Ti4AuAg (space group #65) / DFT-PBEsol / K0 138 GPa
Li2TiO3 (lithium metatitanate) (space group #44) / TM / cell volume per atom 9 Å³/atom; vs observed: Li2TiO3 (C2/c): volume 8.86 Å³/atom (diffraction)
TiMnRhSn (space group #216) / DFT-PBEsol / Voigt–Reuss–Hill shear modulus 96.67 GPa / Hill-averaged Young's modulus 250.5 GPa / elastic modulus C11 324.0 GPa / elastic modulus C12 144.3 GPa / elastic modulus C44 101.5 GPa / Voigt-Reuss-Hill Poisson ratio ν_VRH 0.296
Mg2ZrS4 (space group #12) / DFT (LDA) / cell volume per atom 22 Å³/atom
CsSrCO3F (space group #187), +0.75% biaxial strain parallel to (11-20) / PBEsol+D3(BJ) / cell volume per atom 17 Å³/atom
ZrSn2S2Se4 (space group #156), uniaxial ε_[0001] = +2.4%, ε⊥ = 0 / MACE-MPA-0+D3(BJ) (machine-learned potential) / E(ε) − E(0) 1.312 meV atom⁻¹ / σ (uniaxial, tension positive) 0.703 GPa
NbMo2Al9 (space group Fmmm) / vdW-DF2 / calculated bandgap energy 0.0 eV
LaY2Sn (space group #123) / DFT-PBEsol / K0 41 GPa
Mo2TiSe6 (space group #12), same cell size and shape as Zr2TiSe6 / MS-B86bl / D(E) averaged from about 0.2 eV below to about 0.2 eV above EF 0.416 states/eV per atom
Na3LiBe2S4 (space group #8) / DFT-r2SCAN (remark: doubtful) / hole effective mass (harmonic mean over directions) 2.092 m0
Ba2Sb (space group Fm-3m) / rSCAN / D(E) averaged from about 0.2 eV below to about 0.2 eV above EF 0.712 states/eV per atom / average band velocity magnitude at EF 3.734 10⁵ m/s
zinc blende magnesium selenide, +2.4% (001) biaxial strain, out-of-plane dimension fixed / DFT-r2SCAN / nearest-neighbor distance averaged over all atoms 2.613 angstrom / shortest Se nearest-neighbour distance 2.613 angstrom / maximum distance from Se to its first-shell neighbors 2.613 angstrom
CsIrTe2 (space group P63/mmc) / optB88-vdW / Debye temperature (elastic) 190.1 K
P2S3 (diphosphorus trisulfide) (space group #14), same cell size and shape as As2S3 / PET-OMat-S+D3(BJ) (machine-learned potential) / lowest q = 0 optical phonon frequency ν_opt (minus sign if imaginary) 28.89 cm⁻¹
CsTiO6I (space group #149) / DFT-HSE06 / calculated min. direct gap 3.665 eV
Cs2SI2Cl2Br2 (space group #69) / DFT-PBEsol / K0 16 GPa
Ba3P2O8 (space group #166), +6.75% [1-100]/[11-20] shear strain / DFT-r2SCAN / lowest q = 0 optical phonon frequency ν_opt (minus sign if imaginary) 61.00 cm⁻¹ / average ε∞ 3.110 / orientationally averaged refractive index in the long-wavelength limit 1.763; vs observed: unstrained Ba3P2O8 (R-3m): refractive index 1.645 (at 589 nm, greatest principal value)
CuAuCdSiTe4 (space group I-4) / PET-OMAD-S (machine-learned potential) / formation energy from the elements -0.1 eV/atom
ScLiZnAl (space group #216) / PET-OMAD-S (machine-learned potential) / lowest q = 0 optical phonon frequency ν_opt (minus sign if imaginary) 194.9 cm⁻¹
Cu2MgGeSe4 (space group #82) / B1WC / calculated min. direct gap 1.326 eV
RbKAuP (space group #11) / DFT-PBEsol / K0 23 GPa
AlBNP (space group Pmc21) / DFT-r2SCAN / cell volume per atom 12 Å³/atom
BaGaAlSe4 (space group #125) / DFT-PBEsol / static dielectric constant κ 10
AlInGa2As3Sb (space group #38) / DFT-r2SCAN / frequency of the highest optical mode at Γ in the computed cell 323.7 cm⁻¹ / E_mix (ref. In2Ga2As3Sb and Al2Ga2As3Sb, both Amm2) 27.64 meV atom⁻¹
Ba2ZrTaO6 (space group P4/mmm) / MACE-MPA-0 (machine-learned potential) (remark: without LO-TO splitting) / top zone-centre optical mode 562 cm⁻¹
BiGaO3 (space group R-3) / HSE06+D3(BJ) / elastic modulus C13 30.65 GPa / elastic modulus C33 32.80 GPa / elastic modulus C44 28.29 GPa / Voigt-Reuss-Hill Poisson ratio ν_VRH 0.235 / longitudinal sound velocity vl (polycrystalline) 3.688 km/s / S-wave velocity of the polycrystalline material 2.170 km/s
CoPS (cobalt phosphosulfide) (space group #31), under uniaxial strain of -1% in the [100] direction / DFT-HSE06 / cell volume per atom 13 Å³/atom
ordered SnSe0.5S0.5 (space group #12) / PET-OMat-S (machine-learned potential) (remark: without LO-TO splitting) / top zone-centre optical mode 181 cm⁻¹
BaTl2 (space group Imma) / DFT-PBEsol / lowest q = 0 optical phonon frequency ν_opt (minus sign if imaginary) 24.38 cm⁻¹
rock salt indium(III) nitride (space group #225), under uniaxial strain of -1.5% in the [110] direction / DFT-PBEsol (remark: without LO-TO splitting) / top zone-centre optical mode 298 cm⁻¹; vs observed: InN (F-43m): highest zone-centre phonon 457 cm⁻¹ (film, Raman scattering)
Ca2PdZnP2 (space group #187) / DFT-PBEsol / lowest q = 0 optical phonon frequency ν_opt (minus sign if imaginary) 53.83 cm⁻¹
Ca2MgNSb (space group #123) / SevenNet-0 (machine-learned potential) (remark: without LO-TO splitting) / top zone-centre optical mode 389 cm⁻¹